PET-OMAD-S (machine-learned potential) gives V8CP in #123 (under 6 GPa) a volume of 13.2 Å³/atom. PBE+D3(BJ) gives HfNBr in Pmmn (at 4 GPa) a volume of 19.2 Å³/atom. Measurements on HfNBr (Pmmn) at ambient pressure find a volume of 21.12 Å³/atom (diffraction). GGA-PBEsol gives InBTeF4 in #216 a volume of 15.1 Å³/atom. GGA-PBEsol predicts that HgZn3Te4 in #38 (-3% uniaxial strain parallel to [010]) has a volume of 29.2 Å³/atom. GGA-PBEsol predicts that LiCoOSe in #160 (under 3 GPa) has a volume of 11.7 Å³/atom. GGA-PBE predicts that Ba2LaIrO6 in R-3 (-2.4% biaxial strain in the (0001) plane) has a volume of 15.9 Å³/atom. GGA-PBE predicts that rock-salt ScBi has a volume of 27.4 Å³/atom. LDA gives NaSH in #160 a volume of 15.5 Å³/atom. GFN1-xTB (tight binding) gives diamond-cubic Ge in Fd-3m a volume of 24.4 Å³/atom. As measured, Ge (Fd-3m) has a volume of 22.63 Å³/atom (diffraction). vdW-DF-cx gives rock-salt GeSe in #225 a volume of 22.8 Å³/atom. Experiment gives GeSe (Pnma) a volume of 22.91 Å³/atom (diffraction). GGA-PBEsol gives PbSrTa2O6 in #123 a volume of 13.1 Å³/atom. Tersoff (force field) gives Ge3Si in #187 (-2% uniaxial strain parallel to [0001]) a volume of 21.7 Å³/atom. LAK predicts that NaSbTe2 in #156 has a volume of 41.5 Å³/atom. GGA-PBE gives ZrTi3O8 in #115 (+3% uniaxial strain parallel to [001]) a volume of 12.5 Å³/atom. MACE-MPA-0 (machine-learned potential) gives LaAgHf2O6 in P4/mmm (at 8 GPa) a volume of 13.3 Å³/atom. PET-MAD-S 1.6+D3(BJ) (machine-learned potential) gives HgTe in P3221 a volume of 31.6 Å³/atom. Experimentally, HgTe (F-43m) has a volume of 33.50 Å³/atom (diffraction). PET-MAD-S 1.6 (machine-learned potential) predicts that MgZnF4 in Cmmm (+0.8% uniaxial strain along [010]) has a volume of 11.2 Å³/atom. GGA-PBEsol predicts that SnSi3O8 in #10 (-1.5% uniaxial strain parallel to [001]) has a volume of 8.8 Å³/atom. GGA-PBEsol gives HfZr3Nb2N6 in #156 a volume of 11.3 Å³/atom. GGA-PBEsol gives AlF3 in #221 (-2% equibiaxial strain in (001)) a volume of 11.3 Å³/atom. When unstrained AlF3 (R-3c) is measured, the volume is 10.92 Å³/atom (diffraction). r2SCAN+rVV10 gives BN in #187 (+3% equibiaxial strain in (0001)) a volume of 9.3 Å³/atom. In experiments on unstrained BN (F-43m), the volume is 5.91 Å³/atom (diffraction). r²SCAN gives B2 AuZn in #221 (under 10 GPa) a volume of 14.8 Å³/atom. In the lab, AuZn (Pm-3m) at ambient pressure shows a volume of 16.23 Å³/atom (diffraction). GGA-PBE predicts that SrPbRu2O6 in Pmn21 has a volume of 12.5 Å³/atom. rigid-ion Morse (force field) gives ZrSi2O6 in C222 (-3% uniaxial strain along [010]) a volume of 17.6 Å³/atom. PET-OMat-S (machine-learned potential) predicts that Mg3CuO4 in Pm-3m (+0.5% biaxial strain in the (001) plane) has a volume of 9.6 Å³/atom. LAK gives In2PN in P-4m2 a volume of 21.0 Å³/atom. LDA gives zinc-blende CdSe a volume of 27.3 Å³/atom. Measurements on CdSe (P63mc) find a volume of 28.05 Å³/atom (diffraction). MACE-MPA-0+D3(BJ) (machine-learned potential) predicts that NaBH8O7 in #2 (-2% equibiaxial strain in (001)) has a volume of 8.5 Å³/atom. Measurements on unstrained NaBH8O7 (P-1) find a volume of 8.69 Å³/atom (diffraction). rigid-ion Morse (force field) gives CoNi3O4 in Cmmm (+1% uniaxial strain along [001]) a volume of 9.3 Å³/atom. MACE-MPA-0 (machine-learned potential) predicts that KLaTi2O6 in Pmm2 has a volume of 12.3 Å³/atom. GGA-PBE gives IrCoGeSi in #4 (-3% equibiaxial strain in (001)) a volume of 13.0 Å³/atom. vdW-DF-C09 predicts that Sn5C3 in P-43m has a volume of 20.7 Å³/atom.